Simulation summary

Task: estimate the HSE result for NbB3 [R-3m] (at the lattice parameters of MoB3).
Answer: theoretical energy band gap 0.00 eV

Task: estimate the GGA-PBEsol result for Ta8Ag [I4/mmm].
Answer: mean density of states in a window of roughly ±0.2 eV centred on E_F 0.880 states/eV per atom, G_H 64.87 GPa, polycrystalline Young's modulus (Hill) 175.7 GPa, elastic constant C11 253.9 GPa, elastic constant C12 187.3 GPa and elastic constant C13 164.4 GPa

Q: What does GGA-PBEsol give for V6WSn [Pm-3]?
A: The mean density of states in a window of roughly ±0.2 eV centred on E_F is 0.838 states/eV per atom, the G_H is 84.86 GPa, the polycrystalline Young's modulus (Hill) is 222.7 GPa, the elastic constant C11 is 327.1 GPa, the elastic constant C12 is 132.9 GPa and the elastic constant C44 is 77.57 GPa.

Task: estimate the rev-vdW-DF2 result for Sc3Ru2Cu [Cmmm] (remark: doubtful: it includes the strain energy of another functional's geometry).
Answer: E_f -0.51 eV atom⁻¹

Q: What does r²SCAN give for AlNiF6 [R-3]?
A: The E_f is -2.85 eV atom⁻¹.

Task: estimate the GGA-PBEsol result for MgO (magnesium oxide) (under uniaxial strain of +2.25% in the [111] direction, other dimensions fixed).
Answer: strain energy E_s 5.022 meV/atom and tension-positive uniaxial stress 7.650 GPa

Q: What does PET-MAD-S 1.6 (machine-learned potential) give for YLiAu4 [R3m]?
A: The compression modulus is 97 GPa.

Q: What does rVV10 give for ZrTeSe2S2 [P-1]?
A: The direction-averaged hole mass m_h (harmonic mean) is 0.171 m₀, the G_H is 21.01 GPa, the polycrystalline Young's modulus (Hill) is 52.31 GPa and the Voigt-Reuss-Hill Poisson ratio ν_VRH is 0.245.

Q: What does r²SCAN give for CdIn2HfO6 [R3] (remark: without LO-TO splitting)?
A: The maximum zone-center phonon frequency (no LO-TO splitting) is 650 1/cm.

Q: What does GGA-PBEsol give for Mg3BeN2O [P4/mmm]?
A: The V/N is 10.2 Å3/atom.

Task: estimate the r²SCAN result for Zr2PtPdSi2 [P-6m2] (remark: doubtful: it relaxed to a cell whose proportions differ from the given one's by over 8%).
Answer: mean density of states in a window of roughly ±0.2 eV centred on E_F 0.556 states/eV per atom, G_H 61.92 GPa, polycrystalline Young's modulus (Hill) 164.0 GPa, elastic constant C11 303.8 GPa, elastic constant C12 156.9 GPa and elastic constant C13 122.6 GPa

Q: What does GGA-PBEsol give for In2Al2AsBi3 [P-4m2] (remark: without LO-TO splitting)?
A: The maximum zone-center phonon frequency (no LO-TO splitting) is 292 1/cm.

Q: What does r²SCAN give for wurtzite InP [P63mc] (+0.75% uniaxial strain along [1-100])?
A: The a-axis lattice constant is 4.189 Å, the unit-cell parameter c is 6.834 Å, the density is 4.687 g/cm3, the mean nearest-neighbour (NN) spacing is 2.557 Å, the shortest center-to-vertex distance in the In coordination polyhedron is 2.557 Å and the maximum first-shell In–neighbour separation r_max is 2.564 Å.
In experiments on InP (P63mc), a = 4.142, c = 6.801 Å (nanostructure, X-ray diffraction). In experiments on unstrained InP (cubic, F-43m), the density is 4.81 g/cm³ (300 K).

Q: What does SOGGA11 give for SrOs2O6 [P-31m]?
A: The compression modulus is 82 GPa.

Task: estimate the HSE result for ZrTa2C [Cmmm] (+2% biaxial strain in the (001) plane).
Answer: minimum optical phonon frequency ω_min at the Γ point (imaginary modes negative) 120.3 1/cm

Q: What does r²SCAN give for Ag2CuIn [I4/mmm]?
A: The c-axis resistivity–mean free path product is 9.035 10⁻¹⁶ Ω m².

Task: estimate the mBEEF result for BTeF [Amm2] (remark: doubtful: it includes the strain energy of another functional's geometry).
Answer: E_f -1.08 eV atom⁻¹

Task: estimate the r2SCAN+D4 result for Ga6AlBi7 [R3m] (remark: doubtful: it includes the strain energy of another functional's geometry).
Answer: E_f 0.01 eV atom⁻¹

Q: What does HSE give for MgPt2In [Pmm2]?
A: The E_f is -0.80 eV atom⁻¹.

Task: estimate the DFT-LDA result for SrMg3O4 [Cmmm].
Answer: V/N 10.9 Å3/atom

Q: What does r²SCAN give for TaW5Li4 [Cmmm]?
A: The avg. distance from W to its 8 NNs is 2.740 Å.

Q: What does SCAN give for Fr2Na6Te3Se [Fmm2]?
A: The direction-averaged hole mass m_h (harmonic mean) is 1.466 m₀.

Task: estimate the r²SCAN result for rhombohedral perovskite lanthanum aluminate (+0.8% strain applied along the [0001] axis).
Answer: a-axis lattice constant 5.360 Å, unit-cell parameter c 13.21 Å, density 6.481 g/cm3, mean nearest-neighbour (NN) spacing 2.029 Å, shortest center-to-vertex distance in the O coordination polyhedron 1.906 Å and maximum first-shell O–neighbour separation r_max 1.906 Å
Experiment gives unstrained LaAlO3 (perovskite, R-3c) a density of 6.532 g/cm³ (from unit-cell volume). Experiment gives unstrained LaAlO3 (rhombohedrally distorted perovskite, R-3c) a = 3.79 Å (pseudo-cubic cell).

Q: What does optB88-vdW give for Cs4Na2Li2TeSe3 [Fmm2]?
A: The direction-averaged hole mass m_h (harmonic mean) is 0.972 m₀.

Task: estimate the r²SCAN result for cubic perovskite CsHgF3 [Pm-3m] (-3.6% biaxial strain in (111), no Poisson relaxation).
Answer: conduction-band effective mass 0.35 m₀

Task: estimate the SCAN+rVV10 result for InSi3C3N [Pm].
Answer: E_f -0.27 eV atom⁻¹

Task: estimate the MACE-MPA-0 (machine-learned potential) result for CoPd3Ni4 [P4/mmm] (remark: without LO-TO splitting).
Answer: maximum zone-center phonon frequency (no LO-TO splitting) 237 1/cm

Task: estimate the PBEsol+D3(BJ)+U result for CuGaSeTe [I212121] (+0.8% isotropic strain within the (100) plane).
Answer: theoretical energy band gap 0.49 eV
As measured, CuGaSeTe (I-42d) has a band gap of 1.4 eV (film, optical transmittance and reflectance).

Task: estimate the r²SCAN result for HfZr3N2 [Amm2].
Answer: mean density of states in a window of roughly ±0.2 eV centred on E_F 0.425 states/eV per atom

Task: estimate the GGA-PBEsol result for Na3Ag2AuF6 [C2/m] (-0.8% isotropic strain within the (001) plane) (remark: without LO-TO splitting).
Answer: maximum zone-center phonon frequency (no LO-TO splitting) 517 1/cm

Task: estimate the vdW-DF2 result for RbKPdBr4 [Pmmm].
Answer: theoretical energy band gap 0.89 eV

Task: estimate the r²SCAN result for MgCu2In2S5 [Cm].
Answer: shortest center-to-vertex distance in the In coordination polyhedron 2.451 Å and maximum first-shell In–neighbour separation r_max 2.520 Å